Computed values

At the HSE06 hybrid DFT level, LiMnPO4 (lithium manganese phosphate) [Pnma, No. 62] (using r2SCAN+D4 cell and atomic positions) (remark: on the structure from r²SCAN+D4) shows an ε_inf of 2.82.
According to r2SCAN0, cubic La2O3 [Ia-3] has a volume of 18.2 Å³ per atom. In the lab, it shows a volume of 18.62 Å³/atom (diffraction).
According to rev-vdW-DF2, pyrite-type silicon diarsenide [Pa-3, No. 205] has an a-axis length of 6.085 angstrom. Experiment gives it a = 6.023 Å (diffraction).
At the an optimally tuned hybrid level, K3SmGa3B12S12I [P6_322, No. 182] (single point on the r2SCAN geometry) (remark: 4f levels left out) shows a calculated band gap of 4.36 eV. As measured, K3SmGa3B12S12I (P6322) has an optical gap of 2.35 eV (diffuse reflectance).